Calculated properties

According to r2SCAN+rVV10, Li2InAlS4 in I-4 has a total magnetic moment per atom of 0.00 μB per atom.

Experimentally, Se2Br2 (Aea2) has a volume of 31.48 Å³/atom (diffraction). At the r2SCAN+D4 level, alpha-Se₂Br₂ shows a cell volume per atom of 31.0 Å3/atom.

According to r2SCAN, MgFe2P2 in I4/mmm has an E_form of -0.45 eV per atom.

According to PBE, rhombohedral Ce₂Ir₇ in R3̄m has a calculated density of 16.70 g/cm^3, an energy above the lowest-energy combination of other phases of 12 meV atom⁻¹, a cohesive energy of 7.20 eV per atom and a total DOS at the Fermi energy of 1.07 per eV per atom.

According to r2SCAN+rVV10, triclinic (N₄H₄)(Cl₂)₂ in P1̄ has a calculated density of 2.00 g/cm^3, an energy above the lowest-energy combination of other phases of 386 meV atom⁻¹ and a cohesive energy of 2.87 eV per atom.

According to r2SCAN, orthorhombic Ba₂NbN₃ in Cmc2₁ has a total magnetic moment per atom of 0.00 μB per atom.

According to r2SCAN, rhombohedral PdAuSn₃Bi₃ in R3m has an E_form of -0.10 eV per atom.

At the r2SCAN level, tetragonal IrAl₂ in I4/mmm shows an E_form of -0.76 eV per atom.

At the r2SCAN level, Ti2FeCo3Si2 in Pn-3m shows an E_form of -0.62 eV per atom.

As measured, Fe2SiO4 (Fd-3m) has a density of 4.848 g/cm³ (spinel, from X-ray cell). At the r2SCAN+U level, γ-Fe2SiO4 in Fd-3m shows a calculated density of 4.82 g/cm^3 and an energy above the lowest-energy combination of other phases of 15 meV atom⁻¹.

At the r2SCAN+rVV10 level, cubic KRuO₃ in Pm3̄m shows a cell volume per atom of 11.6 Å3/atom.

At the r2SCAN level, K2Mn3CuP3 in Ama2 shows a highest magnetic moment on any atom of 3.79 μB, a saturation magnetisation μ_0M_s of 0.00 T and an energy of the lowest non-ferromagnetic order relative to the ferromagnetic state of -439 meV per magnetic atom.

As measured, Ag(BF4)F (P4/n) has a volume of 12.86 Å³/atom (diffraction). At the PBE level, tetragonal Ag(BF₄)F in P4/n shows a cell volume per atom of 13.8 Å3/atom.

According to r2SCAN, rhombohedral Cu₃Ga₄AlO₁₂ in R3 (remark: the magnetic order is undecided) has a highest magnetic moment on any atom of 1.03 μB, a saturation magnetisation μ_0M_s of 0.12 T and an energy of the lowest non-ferromagnetic order relative to the ferromagnetic state of -3.6 meV per magnetic atom.

At the r2SCAN+rVV10 level, orthorhombic CsCu₂GaSe₃ in Ama2 shows a cell volume per atom of 23.8 Å3/atom.

According to r2SCAN+U+rVV10, monoclinic CoTe₂I₄ in P2/c has an E_form of -0.10 eV per atom.

According to r2SCAN+rVV10, orthorhombic BaMgGeSe₄ in Ama2 has a calculated density of 4.44 g/cm^3, an energy above the lowest-energy combination of other phases of 4 meV atom⁻¹ and a cohesive energy of 4.00 eV per atom.

According to r2SCAN, cubic LuOs₂ in Fd3̄m has a G of 40 GPa and a Young's modulus of 113 GPa.

According to r2SCAN+U, rhombohedral Fe₂GaVO₆ in R3 has a total magnetic moment per atom of 0.80 μB per atom.

At the r2SCAN level, cubic K₃InBrCl₃ in Pm3̄m shows an E_form of -1.84 eV per atom.

According to PBE, K5UP4 in Cmc21 has a highest magnetic moment on any atom of 0.14 μB, a saturation magnetisation μ_0M_s of 0.02 T, an absolute value of the spin polarization at E_F of 22 % and an energy of the lowest non-ferromagnetic order relative to the ferromagnetic state of 16 meV per magnetic atom.

At the r2SCAN+U level, LiMnVO5 in R32 shows a calculated minimum direct energy gap of 2.46 eV.

At the HSE06 level, tetragonal KMn₂NS in I4mm shows a calculated energy band gap of 1.70 eV.

At the r2SCAN with spin-orbit coupling, by independent particles and with the shift to HSE06's gap level, monoclinic CsRbO in C2/m (gap: HSE06, wavelength: 589, thickness: 500) shows a polarization-dependent absorption edge shift including spin-orbit effects of 0.36 eV, an absorption coefficient at 589 nm with SOC of 0.00 per μm, a solar cell efficiency limit η_max at 500 nm absorber thickness including spin-orbit interaction of 8.3 % and an electronic part of the relative permittivity at the IPA level with spin-orbit effects of 3.69.